Calculated properties

With r2SCAN meta-GGA, we obtain for cubic strontium stannate (space group Pm-3m) a crystallographic density D_x of 6.278 g/cc, a mean distance to the closest neighbouring atom of 2.202 Å, a cell parameter a of 4.067 Å and an avg. NN distance at the Sr site (12 neighbors) of 2.876 Å. As measured, SrSnO3 (perovskite, Pnma) has a density of 6.434 g/cm³ (from unit-cell volume).
With r2SCAN meta-GGA, we obtain for monoclinic Cd4N6ICl (space group C2) a crystallographic density D_x of 6.533 g/cc, a mean distance to the closest neighbouring atom of 1.970 Å, a cell parameter a of 7.507 Å, a b-axis lattice constant of 8.220 Å, a c-axis lattice parameter of 5.781 Å and an angle β between the conventional lattice vectors a and c of 97.33 deg.
With DFT (PBE), we obtain for hexagonal LaPtIn (space group P-62m) a crystallographic density D_x of 10.20 g/cc, a mean distance to the closest neighbouring atom of 2.975 Å, a cell parameter a of 7.763 Å, a c-axis lattice parameter of 4.199 Å and an avg. NN distance at the Pt site (9 neighbors) of 3.047 Å. As measured, it has a = 7.699, c = 4.133 Å (hexagonal ZrNiAl-type, 300 K, powder XRD).
Calculations on hexagonal tin carbide (SnC) (space group P6_3mc) with DFT (PBEsol) yield a crystallographic density D_x of 6.782 g/cc, a mean distance to the closest neighbouring atom of 2.181 Å, a cell parameter a of 3.562 Å, a c-axis lattice parameter of 11.65 Å and an avg. NN distance at the Sn site (4 neighbors) of 2.182 Å.
With DFT (PBEsol), we obtain for orthorhombic Ta2CoAl (space group Pmmm) a crystallographic density D_x of 12.46 g/cc, a mean distance to the closest neighbouring atom of 2.703 Å, a cell parameter a of 2.804 Å, a b-axis lattice constant of 3.851 Å, a c-axis lattice parameter of 5.526 Å and an avg. NN distance at the Co site (12 neighbors) of 2.747 Å.
Calculations on Sn (space group Ia-3) with DFT (PBEsol) yield a crystallographic density D_x of 6.325 g/cc, a mean distance to the closest neighbouring atom of 2.843 Å, a cell parameter a of 7.930 Å and an avg. NN distance at the Sn site (4 neighbors) of 2.844 Å. Measurements on Sn (white tin (tetragonal), I41/amd) find a density of 7.31 g/cm³.
Calculations on simple cubic antimony with DFT (PBEsol) yield a crystallographic density D_x of 7.033 g/cc, a mean distance to the closest neighbouring atom of 3.063 Å, a cell parameter a of 3.063 Å and an avg. NN distance at the Sb site (6 neighbors) of 3.063 Å. Experimentally, Sb (Pm-3m) has a = 3.16 Å (diffraction). Experimentally, Sb (grey, R-3m) has a density of 6.68 g/cm³ (293 K).
With DFT (PBE), we obtain for spinel CdIn2O4 (space group Fd-3m) (+0.5% uniaxial strain along [110]) a crystallographic density D_x of 6.627 g/cc, a mean distance to the closest neighbouring atom of 2.218 Å, a shortest Cd–neighbor distance in the first coordination shell of 2.234 Å, a distance from cadmium to the furthest atom in its first coordination sphere of 2.237 Å and an average transverse strain of -0.168 %. Experimentally, unstrained CdIn2O4 (spinel, Fd-3m) has a density of 6.92 g/cm³ (powder).
With rVV10, we obtain for GaB3N2As2 (space group Pmm2) a crystallographic density D_x of 3.954 g/cc, a mean distance to the closest neighbouring atom of 1.644 Å, a cell parameter a of 3.177 Å, a b-axis lattice constant of 6.696 Å, a c-axis lattice parameter of 5.528 Å and an avg. NN distance at the Ga site (2 neighbors) of 1.820 Å.
With DFT (PBEsol), we obtain for diamond cubic silicon a crystallographic density D_x of 2.317 g/cc, a mean distance to the closest neighbouring atom of 2.356 Å, a cell parameter a of 5.440 Å and an avg. NN distance at the Si site (4 neighbors) of 2.356 Å. In experiments on it, the density is 2.3296 g/cm³ (diamond, 298 K, X-ray density) and a = 5.43 Å (face-centred cubic).
With rev-vdW-DF2, we obtain for SnTi2CGe2 (space group P3m1) a crystallographic density D_x of 5.437 g/cc, a mean distance to the closest neighbouring atom of 2.325 Å, a cell parameter a of 3.137 Å, a c-axis lattice parameter of 13.32 Å and a mean distance between the Ti site and its first-shell neighbors of 2.388 Å.
With DFT (PBEsol), we obtain for BO2N (space group Pmm2) a crystallographic density D_x of 2.560 g/cc, a mean distance to the closest neighbouring atom of 1.432 Å, a cell parameter a of 2.327 Å, a b-axis lattice constant of 2.745 Å and an avg. NN distance at the O site (4 neighbors) of 1.880 Å.
With DFT (PBE), we obtain for trigonal Sr3ZrSn2O9 (space group P-3m1) a crystallographic density D_x of 5.789 g/cc, a mean distance to the closest neighbouring atom of 2.223 Å, a cell parameter a of 5.836 Å, a c-axis lattice parameter of 7.152 Å and an avg. NN distance at the Sr site (12 neighbors) of 2.919 Å.
With DFT (PBE), we obtain for tetragonal Ba2HfPbO6 (space group P4/mmm) a crystallographic density D_x of 8.075 g/cc, a mean distance to the closest neighbouring atom of 2.288 Å, a cell parameter a of 4.271 Å, a c-axis lattice parameter of 8.525 Å and an avg. NN distance at the Hf site (6 neighbors) of 2.113 Å.
With DFT (PBEsol), we obtain for MoMn3Zn4 (space group P4/mmm) a crystallographic density D_x of 8.185 g/cc, a mean distance to the closest neighbouring atom of 2.554 Å, a cell parameter a of 6.193 Å, a c-axis lattice parameter of 2.763 Å and an avg. NN distance at the Mo site (8 neighbors) of 2.660 Å.
With DFT (PBE), we obtain for WSiC2 (space group P63mc) a crystallographic density D_x of 8.296 g/cc, a mean distance to the closest neighbouring atom of 1.945 Å, a cell parameter a of 3.109 Å, a c-axis lattice parameter of 11.28 Å and an avg. NN distance at the W site (4 neighbors) of 2.064 Å.
With DFT (PBEsol), we obtain for hexagonal tungsten mononitride (WN) (space group P6_3/mmc) a crystallographic density D_x of 16.39 g/cc, a mean distance to the closest neighbouring atom of 2.161 Å, a cell parameter a of 2.836 Å, a c-axis lattice parameter of 11.51 Å and a shortest interatomic distance involving W of 2.142 Å. Experiment gives WN (hexagonal, P-6m2) a density of 15940 kg/m³.
Calculations on rhombohedral Hg5S3Te2 (space group R3m) with DFT (PBE) yield a crystallographic density D_x of 7.320 g/cc, a mean distance to the closest neighbouring atom of 2.641 Å, a cell parameter a of 4.419 Å, a c-axis lattice parameter of 54.49 Å and an avg. NN distance at the Hg site (4 neighbors) of 2.718 Å.
With DFT-LDA, we obtain for cubic V2GaO4 (space group Fd-3m) a crystallographic density D_x of 5.789 g/cc, a mean distance to the closest neighbouring atom of 1.869 Å, a cell parameter a of 8.147 Å and an avg. NN distance at the Ga site (4 neighbors) of 1.813 Å.
Calculations on orthorhombic WCu (space group Cmme) with DFT-LDA (remark: doubtful) yield a crystallographic density D_x of 15.38 g/cc.
With r2SCAN meta-GGA, we obtain for pyrochlore lanthanum dititanate (space group Fd-3m) (+1.5% [110] uniaxial strain) a crystallographic density D_x of 5.648 g/cc, a mean distance to the closest neighbouring atom of 2.065 Å, a shortest Ti–neighbor distance in the first coordination shell of 1.985 Å, a distance from titanium to the furthest atom in its first coordination sphere of 2.019 Å and an average transverse strain of -0.415 %. Experimentally, unstrained La2Ti2O7 (monoclinic layered perovskite, P21) has a density of 5.78 g/cm³ (theoretical density from unit cell).
With DFT (PBE), we obtain for L11 PtAg (space group R-3m) a crystallographic density D_x of 15.34 g/cc, a mean distance to the closest neighbouring atom of 2.809 Å, a cell parameter a of 2.809 Å, a c-axis lattice parameter of 14.39 Å and an avg. NN distance at the Ag site (12 neighbors) of 2.852 Å.
With DFT (PBE), we obtain for tetragonal NbZrTi2O8 (space group I-4m2) a crystallographic density D_x of 4.620 g/cc, a mean distance to the closest neighbouring atom of 1.863 Å, a cell parameter a of 6.764 Å, a c-axis lattice parameter of 6.409 Å and an avg. NN distance at the Nb site (8 neighbors) of 2.191 Å.
Calculations on rhombohedral ZnPb4Se4S4 (space group R3m) with DFT (PBE) yield a crystallographic density D_x of 6.036 g/cc, a mean distance to the closest neighbouring atom of 2.626 Å, a cell parameter a of 8.091 Å, a c-axis lattice parameter of 19.48 Å and an avg. NN distance at the Zn site (4 neighbors) of 2.474 Å.
With DFT (PBE), we obtain for orthorhombic CoAgGa2 (space group Amm2) a crystallographic density D_x of 7.438 g/cc, a mean distance to the closest neighbouring atom of 2.489 Å, a cell parameter a of 3.965 Å, a b-axis lattice constant of 2.711 Å, a c-axis lattice parameter of 12.72 Å and an avg. NN distance at the Ga site (2 neighbors) of 2.424 Å.
With DFT (PBE), we obtain for monoclinic Sc5In2N7 (space group C2/m) (48% unlike-species pairs, C2/m ordering) a crystallographic density D_x of 5.493 g/cc, a mean distance to the closest neighbouring atom of 2.240 Å, a cell parameter a of 10.69 Å, a b-axis lattice constant of 3.242 Å, a c-axis lattice parameter of 9.695 Å and an angle β between the conventional lattice vectors a and c of 95.95 deg.
With DFT (PBEsol), we obtain for trigonal titania (TiO2) (space group P3_221) a crystallographic density D_x of 2.252 g/cc, a mean distance to the closest neighbouring atom of 1.806 Å, a cell parameter a of 5.706 Å, a c-axis lattice parameter of 6.266 Å and an avg. NN distance at the Ti site (4 neighbors) of 1.806 Å. When TiO2 (phase not stated) is measured, the density is 4.23 g/cm³ (fully dense).
With DFT (PBEsol), we obtain for AlB2-type zirconium diboride a crystallographic density D_x of 6.215 g/cc, a mean distance to the closest neighbouring atom of 2.055 Å, a cell parameter a of 3.152 Å, a c-axis lattice parameter of 3.503 Å and an avg. NN distance at the Zr site (12 neighbors) of 2.526 Å. Experiment gives it a density of 6.1 g/cm³ (pore-free) and a = 3.17 Å (AlB2 type).
With PBE+D3(BJ), we obtain for trigonal Mo2Nb2S7Se (space group P3m1) a crystallographic density D_x of 5.168 g/cc, a mean distance to the closest neighbouring atom of 2.443 Å, a cell parameter a of 3.237 Å, a c-axis lattice parameter of 24.11 Å and an avg. NN distance at the Nb site (6 neighbors) of 2.478 Å.
Calculations on rhombohedral TlGaSeTe (space group R3m) with PBE+D3(BJ) yield a crystallographic density D_x of 6.643 g/cc, a mean distance to the closest neighbouring atom of 2.664 Å, a cell parameter a of 4.096 Å and an avg. NN distance at the Tl site (4 neighbors) of 2.810 Å.
Calculations on orthorhombic HfTa2VSi4 (space group Pmm2) with DFT (PBE) yield a crystallographic density D_x of 9.170 g/cc, a mean distance to the closest neighbouring atom of 2.630 Å, a cell parameter a of 3.262 Å, a b-axis lattice constant of 8.047 Å, a c-axis lattice parameter of 4.854 Å and an avg. NN distance at the V site (12 neighbors) of 2.824 Å.
With DFT (PBEsol), we obtain for tetragonal Hf2ZrNbS8 (space group P-4m2) a crystallographic density D_x of 5.713 g/cc, a mean distance to the closest neighbouring atom of 2.506 Å, a cell parameter a of 4.313 Å and a c-axis lattice parameter of 12.46 Å.